Q: What does r2SCAN give for dhcp aluminium (P = 1.5 GPa)?
A: The lowest zone-center optical phonon frequency (negative if imaginary) is 102.4 cm^-1.

Task: estimate the rev-vdW-DF2 result for PbSnTe₃Zn in P3m1 (remark: doubtful).
Answer: average DOS within approximately ±0.2 eV of the Fermi level 0.125 states/eV per atom

In experiments on Co5La (P6/mmm), the saturation moment per atom is 1.18 μB (CaCu5 type, 4.2 K).
Task: estimate the r2SCAN result for CaCu5-type Co₅La in P6/mmm.
Answer: magnetization M 1.3 μ_B/atom

Q: What does PBE+D3(BJ) give for AlP₂Sb in P-4m2?
A: The average DOS within approximately ±0.2 eV of the Fermi level is 0.374 states/eV per atom and the average electron speed at the Fermi level is 5.247 10⁵ m/s.

Q: What does PET-MAD-S 1.6 (machine-learned potential) give for AlAs₆Ga₅ in P31m?
A: The E_f is -0.5 eV per atom.

Task: estimate the PBE+D3(BJ) result for Ga₃InS₂Se₂ in P3m1 (under biaxial strain of +1% in the (0001) plane).
Answer: perpendicular strain ε⊥ along the (0001) normal -0.588 %

Q: What does PBE give for MoNiSiGe in Pmm2?
A: The calculated density is 7.784 g/cm3, the mean nearest-neighbour distance is 2.552 angstrom, the unit cell dimension a is 3.221 angstrom, the b-axis lattice constant is 3.971 angstrom, the c is 12.77 angstrom and the mean bond length between the Ni site and its 14 nearest neighbours is 2.776 angstrom.

Q: What does optB88-vdW give for Mo₃ReS₈ in Pmm2 (remark: doubtful: it includes the strain energy of another functional's geometry)?
A: The E_f is -1.0 eV per atom.

Q: What does PBEsol give for CuRh2Se4 in Fd-3m (at 10 GPa)?
A: The average DOS within approximately ±0.4 eV of the Fermi level is 0.408 states/eV per atom.

Q: What does HSE06@PBE give for a sheet of TlGaSe2 (remark: doubtful)?
A: The electron affinity (EA) is 4.1 eV.

Task: estimate the MACE-MPA-0 (machine-learned potential) result for HfO₈Ti₂Zr in Imm2 (under biaxial strain of -0.8% in the (001) plane).
Answer: mean atomic volume 12 Å³ per atom

Task: estimate the rSCAN result for S₃TeW₂ in P3m1.
Answer: calculated Eg^dir 1.121 eV

In experiments on CrLiS2 (P-3m1), the volume is 15.57 Å³/atom (diffraction).
Q: What does PBEsol give for CrLiS₂ in P-3m1 (remark: not the ground state)?
A: The mean atomic volume is 15 Å³ per atom.

Q: What does HSE06@PBE give for Hf₃O₈Zr in I-42m?
A: The calculated Eg^dir is 6.410 eV.

Experimentally, K3Sb (hexagonal, Na3As type, P63/mmc) has a band gap of 1.1 eV (n-type).
Task: estimate the HSE06@PBE result for hexagonal tripotassium antimonide (P = 2 GPa).
Answer: calculated Eg^dir 1.233 eV

Q: What does PBE give for NbN in Fm-3m (at 8 GPa) (remark: without LO-TO splitting)?
A: The highest phonon wavenumber at q = 0 (without LO–TO splitting) is 407 cm^-1.

Task: estimate the PBE result for Ca₂MgO₆Zn₃ in R3 (under biaxial strain of -1% in the (0001) plane).
Answer: perpendicular strain ε⊥ along the (0001) normal 1.000 %

Task: estimate the GW (G0W0 from LDA) result for CdI2-type hafnium(IV) sulfide (+1.6% (0001) biaxial strain, out-of-plane dimension fixed).
Answer: calculated Eg^dir 2.940 eV

Task: estimate the PET-OMAD-S (machine-learned potential) result for Br₂CaCsI in P4/mmm.
Answer: C44 5.29 GPa, isotropic Poisson ratio (VRH) 0.287, polycrystalline P-wave velocity 2.896 km/s, polycrystalline transverse sound velocity 1.584 km/s and Debye temperature from elastic constants 155.3 K

When CeB6 (Pm-3m) is measured, the ordered moment is 0.7 μB (CaB6 type, for Ce, 1.3 K).
Q: What does revPBE give for cerium hexaboride in Pm-3m?
A: The largest local magnetic moment (spin contribution) is 0.585 μB.

Experiment gives unstrained LaScO3 (Pnma) a band gap of 6.0 eV (onset of optical conductivity).
Q: What does HSE06 give for orthorhombic LaScO3 in Pnma (-1.5% uniaxial strain along [001])?
A: The calculated Eg^dir is 5.963 eV.

Task: estimate the PBEsol result for BiLi₂NbO₆ in R3.
Answer: hole effective mass (harmonic mean over directions) 2.066 m₀

Task: estimate the PBE result for Cd₄SSeTe₂ in Pm.
Answer: unit cell dimension a 6.305 angstrom, b-axis lattice constant 4.485 angstrom, c 8.995 angstrom, calculated density 5.327 g/cm3, mean nearest-neighbour distance 2.674 angstrom and lattice angle β of the conventional cell 90.03 degrees

Q: What does r2SCAN give for N₂TiZr in P4/mmm?
A: The average DOS within approximately ±0.2 eV of the Fermi level is 0.407 states/eV per atom and the average electron speed at the Fermi level is 7.417 10⁵ m/s.

Task: estimate the PBE result for Cd2HgZnTe4 in P3m1.
Answer: bulk modulus K 36 GPa

Q: What does BLYP give for Al₄As₄GaP in R3m?
A: The hole effective mass (harmonic mean over directions) is 0.218 m₀.

Q: What does HSE06@PBE give for C₄SiSn₃ in P-43m (under biaxial strain of +1.5% in the (001) plane)?
A: The calculated electronic band gap is 2.2 eV.

Task: estimate the MACE-MPA-0+D3(BJ) (machine-learned potential) result for Hg₃S₅SeZn₃ in P3m1 (under biaxial strain of -1% in the (0001) plane).
Answer: mean atomic volume 23 Å³ per atom

Q: What does r2SCAN give for CdMgSe₃Zn in P3m1?
A: The hole effective mass (harmonic mean over directions) is 0.381 m₀.

Q: What does WC give for hexagonal close-packed elemental rhodium?
A: The average DOS within approximately ±0.2 eV of the Fermi level is 1.651 states/eV per atom.

Task: estimate the PBE result for CMnSV in P3m1 (+2.4% (0001) biaxial strain, out-of-plane dimension fixed).
Answer: average DOS within approximately ±0.2 eV of the Fermi level 0.684 states/eV per atom, spin polarisation of the electronic states near the Fermi level -22.62 % and largest local magnetic moment (spin contribution) 2.371 μB

Task: estimate the HSE06 result for NaO₅V₂ in Pmmn.
Answer: largest local magnetic moment (spin contribution) 0.628 μB